First-principles data

Compound & Symmetry & System & Functional & Remark & Formation energy [eV/atom] & expt. \\
\hline
rhombohedral KBiS$_2$ (potassium bismuth sulfide) & R-3m, rhombohedral & - & TPSS & - & -0.8 & - \\
hexagonal PbMgSSe & P-6m2, hexagonal & - & MS2 & doubtful: it includes the strain energy of another functional's geometry & -0.7 & - \\
hexagonal WC (tungsten carbide) & P6$_3$mc, hexagonal & - & PBEsol & - & 0.5 & WC (P-6m2): formation enthalpy = -37.7 kJ/mol (298 K) \\
SrAl2PbO6 & P4/mmm & - & rSCAN & doubtful: it includes the strain energy of another functional's geometry & -2.5 & - \\
Ta3NbSi4 & Pmmm & - & revTPSS & doubtful: it includes the strain energy of another functional's geometry & -0.1 & - \\
monoclinic W$_4$S$_3$Se$_5$ & Cm, monoclinic & Cm order with 40% unlike pairs & PET-OMat-S (machine-learned potential) & doubtful: it includes the strain energy of another functional's geometry & -0.6 & - \\
hexagonal Cd$_4$HgS$_5$ & P6$_3$mc, hexagonal & - & PBEsol & - & -0.5 & - \\
Sn3CdO4 & C2/m & - & rev-vdW-DF2 & - & -1.2 & - \\
tetragonal Sr$_2$HfZrO$_6$ & P4/mmm, tetragonal & - & PBEsol & - & -3.4 & - \\
SnSi7C8 & Cm & - & TPSS & doubtful: it includes the strain energy of another functional's geometry & -0.2 & - \\
orthorhombic Pb$_2$BiNbO$_6$ & Pmm2, orthorhombic & - & LDA & doubtful: it includes the strain energy of another functional's geometry & -1.9 & - \\
PbAl2HfO6 & P4/mmm & - & PBE & - & -2.4 & - \\
orthorhombic InB$_5$N$_4$P$_2$ & Amm2, orthorhombic & - & MACE-MPA-0 (machine-learned potential) & doubtful: it includes the strain energy of another functional's geometry & 0.0 & - \\
rhombohedral In$_2$NP & R3m, rhombohedral & - & PET-MAD-S 1.6 (machine-learned potential) & - & -0.1 & - \\
rhombohedral InGaNAs & R3m, rhombohedral & - & PET-OMat-S (machine-learned potential) & - & 0.2 & - \\
cubic Cs$_2$TlGaCl$_6$ & Fm-3m, cubic & - & SevenNet-0 (machine-learned potential) & - & -1.6 & - \\
TiZrO4 & Cmmm & - & r2SCAN & - & -3.5 & TiZrO4 (orthorhombic alpha-PbO2 type, disordered, Pbcn): formation enthalpy = -2015 kJ/mol (powder, 298 K, oxide-melt solution calorimetry with tabulated oxide enthalpies) \\
WMoTe4 & P-6m2 & - & SevenNet-l3i5 (machine-learned potential) & doubtful: it includes the strain energy of another functional's geometry & -0.2 & - \\
GeTa4C4Sn & P3m1 & - & LDA & doubtful: it includes the strain energy of another functional's geometry & 0.2 & - \\
HfTiTaN3 & P3m1 & - & LDA & - & -1.9 & - \\
ScPb2TaO6 & Amm2 & - & PBEsol & - & -2.4 & - \\
orthorhombic Ge$_2$BiSb$_3$Se$_8$ & C222, orthorhombic & - & PBE & - & -0.2 & - \\
Ti3GeO8 & P2/m & - & MACE-MPA-0 (machine-learned potential) & - & -2.8 & - \\
tetragonal NaAlPb & P4/nmm, tetragonal & - & SevenNet-l3i5 (machine-learned potential) & - & 0.0 & - \\